First-principles data

## Ga2 In3 N8 Sc3 [C2/m, No. 12], P$_\text{N}$ (site 5 of 5), 1/24 substitution
HSE06 hybrid DFT results
calculated widest gap near the Fermi level: 1.687 eV
calculated gap between filled and empty levels: 1.687 eV

## NaBC [P63/mmc]
GGA-PBEsol results
calculated widest gap near the Fermi level: 0.830 eV
calculated gap between filled and empty levels: 0.830 eV

## Ce1 K1 S4 Si1 [P2$_{1}$/m, No. 11], N$_\text{S}$ (site 2 of 3), with 12.5% nitrogen
HSE06 hybrid DFT results
remark: doubtful
calculated widest gap near the Fermi level: 2.003 eV
measured: undoped Ce1 K1 S4 Si1 (P21/m): optical gap 2.68 eV (powder, diffuse reflectance)

## CsNa2H2F [Immm], neutral Na vacancy, 30-atom cell
r²SCAN+D4 results
calculated widest gap near the Fermi level: 3.193 eV
calculated gap between filled and empty levels: 0.000 eV

## MgCu2SiS4 [I-42m]
WC results
calculated widest gap near the Fermi level: 1.558 eV
calculated gap between filled and empty levels: 1.558 eV
measured: MgCu2SiS4 (Pmn21): band gap 3.2 eV (powder, UV/Vis/NIR diffuse reflectance)

## F2 O6 P2 Ti1 [P$\bar{3}$, No. 147], Ge$_\text{P}$, 1/6 substitution
v2-sregTM results
remark: doubtful: the moment doesn't fit the electron count, so bands are partly filled on this k-mesh
calculated widest gap near the Fermi level: 2.771 eV
calculated gap between filled and empty levels: 0.000 eV

## FePSe [P21/c]
HSE12s results
calculated widest gap near the Fermi level: 0.688 eV

## Ca1 La2 O6 Zr1 [P2$_{1}$/c, No. 14], S$_\text{O}$ (site 3 of 3), 1/24 substitution
HSEsol results
calculated widest gap near the Fermi level: 5.452 eV
calculated gap between filled and empty levels: 5.452 eV

## Ca2 Hg1 I4 [R$\bar{3}$m, No. 166], neutral V$_\text{Hg}$, supercell of 28 atoms
r²SCAN+rVV10 results
calculated widest gap near the Fermi level: 3.521 eV
calculated gap between filled and empty levels: 3.521 eV

## MoOCl$_{3}$ (molybdenum trichloride oxide) [C2, No. 5]
HSE06 hybrid DFT results
remark: doubtful
calculated widest gap near the Fermi level: 1.754 eV

## Bi1 H1 In1 Rb1 [R3m, No. 160]
r²SCAN0 results
calculated widest gap near the Fermi level: 1.271 eV
calculated gap between filled and empty levels: 1.271 eV

## ZrGeO$_{4}$ (zirconium orthogermanate) [C2/c, No. 15], Be$_\text{Ge}$, 1/4 substitution
DD-r²SCANH results
calculated widest gap near the Fermi level: 3.144 eV
calculated gap between filled and empty levels: 2.516 eV
net spin moment of the cell: 2 μB
largest spin moment on one atom: 0.714 μB

## Ca1 Cl6 Cs1 Sb1 [P312, No. 149], neutral O$_\text{i}$, supercell of 27 atoms
GGA-PBEsol results
calculated widest gap near the Fermi level: 2.590 eV
calculated gap between filled and empty levels: 2.590 eV

## Ag2 P1 Rb1 S2 Se2 [C2, No. 5], neutral Se$_\text{S}$, supercell of 32 atoms
DD-r²SCANH results
calculated widest gap near the Fermi level: 2.234 eV
calculated gap between filled and empty levels: 2.234 eV

## Cd2 K2 S1 Te2 [C2/m, No. 12], Cl$_\text{S}$, 1/4 substitution
HSE06 hybrid DFT results
calculated widest gap near the Fermi level: 2.223 eV
calculated gap between filled and empty levels: 0.000 eV

## tavorite LiNiSO$_{4}$F
HSE06 hybrid DFT results
calculated widest gap near the Fermi level: 5.651 eV
calculated gap between filled and empty levels: 5.651 eV
largest spin moment on one atom: 1.788 μB